According to vdW-DF-cx, Ca2PH [P3m1, #156] (remark: without LO-TO splitting) has a highest Γ-point phonon frequency of 892 cm-1.
According to CHGNet 0.3.0 (machine-learned potential), calcite-type AlBO3 [R-3c] (remark: without LO-TO splitting) has a highest Γ-point phonon frequency of 1113 cm-1.
At the rev-vdW-DF2 level, BN [Fmm2, #42] (remark: without LO-TO splitting) shows a highest Γ-point phonon frequency of 1342 cm-1. Experiment gives BN (hexagonal, P63/mmc) a highest zone-centre phonon of 1370 cm⁻¹ (Lorentz oscillator parameters from literature infrared data).
At the SevenNet-l3i5 (machine-learned potential) level, CSiO4 [Cmmm, #65] (remark: without LO-TO splitting) shows a highest Γ-point phonon frequency of 1782 cm-1.
At the PET-MAD-S 1.6 (machine-learned potential) level, MgZn [Pm-3m, #221] (at 5 GPa) (remark: without LO-TO splitting) shows a highest Γ-point phonon frequency of 255 cm-1.
At the LDA level, HfGeO4 [Cmmm] (+2% biaxial strain in the (001) plane, other dimensions held) (remark: without LO-TO splitting) shows a highest Γ-point phonon frequency of 769 cm-1.
According to r²SCAN, B8 AlP (biaxial ε∥ = -0.5%, (0001) plane) (remark: without LO-TO splitting) has a highest Γ-point phonon frequency of 452 cm-1.
At the LDA level, LiZnF3 [Pm-3m, #221] (remark: without LO-TO splitting) shows a highest Γ-point phonon frequency of 751 cm-1.